Computed values

* Zr2AlB6 (space group R-3m): LAK average volume per atom 9.9 Å3/atom
* Ba2IrZnO6 (space group Fm-3m), +2% biaxial strain in the (001) plane, other dimensions held: r2SCAN (remark: not the ground state) avg. NN distance rNN 2.155 Å, shortest O nearest-neighbour distance 1.952 Å, distance from oxygen to the furthest atom in its first coordination sphere 2.175 Å
* ordered Al0.5Ga0.5AsO4 (space group I-4m2): PBEsol average volume per atom 10.2 Å3/atom
* ordered TiPtGe0.5Si0.5 (space group R3m): optB88-vdW CBM effective mass 0.54 m_e
* TaRu2Cu (space group Fm-3m): r2SCAN average volume per atom 14.2 Å3/atom
* KCuCl2 (space group I-42d), (001) plane strained biaxially by -1.5%: PBEsol+D3(BJ) calculated bandgap 1.11 eV
* ordered Mg0.4Zn0.6S0.6Se0.4 (space group R3m), fixed Cd2Zn3S3Se2 cell: r2SCAN calculated smallest direct gap 2.006 eV
* GeBiTe3 (space group P-31m): SCAN+rVV10 formation energy -0.11 eV/atom
* CaGa2S2Se2 (space group Cccm), fixed SrGa2S2Se2 cell: PBEsol calculated smallest direct gap 2.164 eV
* ferroelectric lithium niobate, (11-20) plane strained biaxially by -0.5%: HSE06 (remark: without LO-TO splitting) highest Γ-point phonon frequency 917 cm^-1; vs expt.: unstrained LiNbO3 (R-3): highest zone-centre phonon 738 cm⁻¹ (powder, Raman scattering)
* Zn2OS (space group I-42d): MACE-MPA-0 (machine-learned potential) bulk modulus K 86 GPa
* AuIrS2 (space group R-3m): PBEsol softest optical mode frequency at q = 0 (negative if unstable) 78.48 cm^-1
* WAs2 (space group C2/m), +2.4% biaxial strain in the (010) plane: r2SCAN calculated bandgap 0.00 eV
* MgYIr2Ga2 (space group P-3m1): MACE-MPA-0 (machine-learned potential) average volume per atom 18.0 Å3/atom
* B2 CoHf (space group Pm-3m): HSE06 calculated bandgap 0.00 eV
* HgSnAs2 (space group I-42d): revTPSS calculated bandgap 0.00 eV
* ordered Nb0.5Ta0.5C (space group P4mm): r2SCAN average volume per atom 11.2 Å3/atom
* WN2 (space group Fd-3m): HSE06 (remark: without LO-TO splitting) highest Γ-point phonon frequency 1280 cm^-1
* Nb11Os (space group Immm), at 6 GPa: MACE-MPA-0 (machine-learned potential) (remark: without LO-TO splitting) highest Γ-point phonon frequency 244 cm^-1
* Pt3TeS2Se3 (space group Cm), -3% uniaxial strain along [010]: LDA mean density of states in a window of roughly ±0.2 eV centred on EF 0.132 states/eV per atom
* AgAuAl2O4 (space group P-6m2), +1% uniaxial strain parallel to [0001]: TASK calculated smallest direct gap 2.748 eV
* BaY2O4 (space group Fd-3m): PBEsol (remark: without LO-TO splitting) highest Γ-point phonon frequency 557 cm^-1
* Ba2SiGeSe6 (space group C2): LDA average volume per atom 27.1 Å3/atom
* ordered Ta0.5Nb0.5Pt5 (space group C2/m): HSE06 calculated bandgap 0.00 eV